DFT results

Experimentally, ZnS (P63mc) has a band gap of 3.91 eV (2H, 2 K, gap at Gamma). According to PBE0@PBE, wurtzite ZnS (from an initial WZ structure) has a calculated lowest direct bandgap of 4.221 eV.
According to GGA-PBEsol, RuCo2NiSi8 (space group C2/m) (+2% biaxial strain in the (100) plane) has an average DOS within approximately ±0.4 eV of the Fermi level of 0.381 states/eV per atom, an E(ε) − E(0) of 9.313 meV/atom and an average of the two in-plane principal stresses (tension taken as positive) of 5.820 GPa.
At the HSE06@PBE level, CaSe2 (space group I4/mmm, No. 139) (ε = +3% along [001], all other strain components zero) shows a calculated E_gap of 0.86 eV.
At the GGA-PBE level, Y2BiSbO7 (space group Imma) (remark: doubtful) shows an effective mass of electrons of 0.67 mₑ.
At the rev-vdW-DF2 level, Ge2Ga2Te5 (space group R3m, No. 160) ((0001) in-plane biaxial strain of +1.5%, no out-of-plane cell relaxation) (remark: doubtful) shows an average DOS within approximately ±0.2 eV of the Fermi level of 0.308 states/eV per atom.
Experimentally, unstrained IrMnSb (C1_b half-Heusler, F-43m) has a saturation moment per atom of 1.27 μB. According to WC, half-Heusler IrMnSb ((111) in-plane biaxial strain of +2.25%, no out-of-plane cell relaxation) has a magnetic moment of 1.04 Bohr magnetons per atom.
As measured, Ni2Si (P63/mmc) at ambient pressure has a volume of 10.51 Å³/atom (diffraction). At the r2SCAN meta-GGA level, θ-Ni2Si (at p = 6 GPa) shows a cell volume per atom of 10.4 Å³/atom.
At the GGA-PBE level, AgAl4 (space group I4/mmm, No. 139) shows an average DOS within approximately ±0.2 eV of the Fermi level of 0.326 states/eV per atom.
At the GGA-PBE level, AuAl5S8 (space group F-43m, No. 216) (remark: doubtful) shows a total (electronic + ionic) dielectric constant of 12.5.
At the PBE0 level, ordered Hf0.5Zr0.5SnO4 (space group Cmm2, No. 35) shows a calculated E_gap of 4.85 eV.
Experimentally, unstrained Bi2Te2S (R-3m) has a band gap of 0.22 eV (polycrystal, from the Seebeck coefficient against temperature). According to revPBE+D3(BJ), Bi2Te2S (space group R-3m, No. 166) ((0001)-plane biaxial strain: +0.8%) (remark: doubtful: so small a gap may close between the k-points) has a calculated E_gap of 0.06 eV.
At the r2SCAN meta-GGA level, PbHgS2 (space group R-3m, No. 166) shows a cell volume per atom of 23.7 Å³/atom.
At the GGA-PBE level, Ga2Al2N3As (space group Pm, No. 6) (ε = +2% along [100], all other strain components zero) shows an average DOS within approximately ±0.2 eV of the Fermi level of 0.066 states/eV per atom.
In the lab, CdSnO3 (Pnma) shows a band gap of 3.0 eV (powder). According to HSE06@PBE, CdSnO3 (space group C2/m) has a calculated E_gap of 2.04 eV.
Experiment gives Si2CN4 (Aea2) a = 5.44, b = 13.58, c = 4.81 Å (powder, diffraction, on the paper's own axes). According to GGA-PBE, Si2CN4 (space group Aea2, No. 41) ((001)-plane biaxial strain: -1%) has a cell parameter a of 5.473 Å, a b-axis lattice constant of 13.87 Å, a c of 4.915 Å, a D_calc of 2.212 g/cm3, a mean nearest-neighbour distance of 1.494 Å and a minimum first-shell coordination distance d_min of Si of 1.687 Å.
According to PET-MAD-S 1.6 (machine-learned potential), SiS2 (space group P63/mmc, No. 194) (remark: doubtful: it includes the strain energy of another functional's geometry) has a relative energy vs. the I-42d polymorph of 615.9 meV/atom.
According to r2SCAN meta-GGA, CaTiO3 (space group Imma) (remark: doubtful) has a reciprocal of the direction-averaged inverse hole effective mass of 1.893 mₑ.
According to DFT-LDA, ordered Ge0.25Si0.75O2 (space group C2, No. 5) (ε = -2.4% along [100], all other strain components zero) has a calculated lowest direct bandgap of 4.495 eV.
As measured, TiNi (phase not stated) has a density of 6450 kg/m³. At the GGA-PBE level, TiNi (space group P-6m2, No. 187) shows a D_calc of 6.416 g/cm3, a mean nearest-neighbour distance of 2.597 Å, a cell parameter a of 2.799 Å, a c of 4.065 Å and a Ni-site bond length averaged over the 12 nearest neighbours of 2.698 Å.
According to GGA-PBE, Nb4BPO2 (space group P-3m1, No. 164) has a D_calc of 7.224 g/cm3, a mean nearest-neighbour distance of 2.302 Å, a cell parameter a of 3.122 Å, a c of 12.13 Å and an O-site bond length averaged over the 6 nearest neighbours of 2.348 Å.
According to EAM (force field), PtCu3Al8 (space group C222, No. 21) ((001)-plane biaxial strain: -0.75%) has a cell volume per atom of 16.0 Å³/atom.
At the HSE06 hybrid DFT level, Mg4VN4 (space group P-43m) (remark: doubtful: the run may have ended in a false, metastable or unconverged electronic or spin state) shows a largest atomic spin magnetic moment of 1.242 μB.
According to GGA-PBE, AlInGa4N6 (space group Cm, No. 8) has an effective mass of electrons of 0.16 mₑ.
At the SevenNet-0+D3(BJ) (machine-learned potential) level, ordered WS1.75Se0.25 (space group P3m1, No. 156) (at p = 1 GPa) shows a cell volume per atom of 17.4 Å³/atom.
At the EAM (force field) level, Ta2WMo2 (space group Fmmm, No. 69) (-1.6% [001] uniaxial strain) shows a cell volume per atom of 16.4 Å³/atom.
According to optB86b-vdW, Fe3SnGe (space group R3m) (remark: doubtful: it includes the strain energy of another functional's geometry) has a heat of formation of -0.06 eV atom⁻¹.
According to GGA-PBEsol, Ti4C3 (space group R-3m, No. 166) ((10-10)-plane biaxial strain: +1.5%) has a strain component in the direction normal to (10-10) of -2.061 %.
At the r2SCAN+rVV10 level, ordered Sc0.5In0.5N (space group R-3m, No. 166) shows a heat of formation of -1.13 eV atom⁻¹.
At the GGA-PBE level, TaVO5 (space group Pm, No. 6) shows a cell parameter a of 3.838 Å, a b-axis lattice constant of 3.680 Å, a c of 6.528 Å, a D_calc of 5.724 g/cm3, a mean nearest-neighbour distance of 1.830 Å and a lattice angle β of the conventional cell of 101.1 degrees.
According to GGA-PBE, Au3Al (space group Pm-3m, No. 221) has a heat of formation of -0.19 eV atom⁻¹.
At the TASK level, ordered In0.25Ga0.5Al0.25As (space group Cm, No. 8) shows a reciprocal of the direction-averaged inverse hole effective mass of 0.197 mₑ.
At the GGA-PBEsol level, rhombohedral BaTiO3 (space group R3m, No. 160) (+0.8% [0001] uniaxial strain) shows an E(ε) − E(0) of 0.502 meV/atom and a σ_uniaxial (tensile > 0) of 1.831 GPa.